Formula	Symmetry	System	experiment	Method	Remark	Volume [Å3/atom]
NbNi2Si2	I4/mmm	-	-	r2SCAN meta-GGA	-	13
Au3Co2NiO6	C2/m	-	-	DFT (PBEsol)	not the ground state	11
Li5H4F	C2/m	-	-	r2SCAN meta-GGA	-	8
CoAs2	P21/c	-1% uniaxial strain along [010]	unstrained CoAs2 (P21/c): volume 15.42 Å³/atom (diffraction)	DFT (PBEsol)	-	15
HfSnPtSe6	R3	-1.2% biaxial strain in the (0001) plane	-	r²SCAN+rVV10	-	25
cinnabar-type HgSe	-	(11-20) plane strained biaxially by +1.5%	unstrained HgSe (F-43m): volume 28.07 Å³/atom (diffraction)	MACE-MPA-0+D3(BJ) (machine-learned potential)	-	27
BaFeRhP2	I-4m2	-	-	r²SCAN+rVV10	-	19
Zr2WS6	C2/m	-	-	rVV10	-	21
K4PdPtH4	Cmmm	-	-	PET-MAD-S 1.6 (machine-learned potential)	-	20
ordered Sc0.5In0.25Al0.25N	Cmmm	-	-	r2SCAN meta-GGA	-	11
Ta2PtTi3	R-3m	-	-	r²SCAN+SOC	-	17
ZrHf2Ru	P4mm	-	-	r2SCAN meta-GGA	-	20
Mg2CdZnS4	I-42m	-	-	DFT (PBEsol)	-	22
Rh2CuGe	Fm-3m	-	-	PET-OMAD-S (machine-learned potential)	-	13
GaAl3P3N	Pmm2	-	-	DFT (PBEsol)	-	17
Ba2Ni3Ga	Pmm2	-	-	PET-OMat-S (machine-learned potential)	-	24
zinc-blende BP	-	uniaxial strain ∥ [110]: -1%	unstrained BP (F-43m): volume 11.68 Å³/atom (diffraction)	WC	-	11
C2HgN2	I-42d	at p = 2 GPa	C2HgN2 (I-42d) at ambient pressure: volume 20.64 Å³/atom (diffraction)	optPBE-vdW	-	19
Zr2Sb	P4/nmm	-	-	HSEsol	-	22
Ta3In	P4/mmm	-	-	r²SCAN+SOC	-	19
NiP2	Pnnm	-	NiP2 (C2/c): volume 14.50 Å³/atom (diffraction)	TM	-	13
zinc-blende MgSe	-	-	-	WC	-	27
NbW5V2	I4/mmm	-	-	HSE06 hybrid DFT	-	15
NbVMo2	F-43m	-	-	PET-OMAD-S (machine-learned potential)	-	15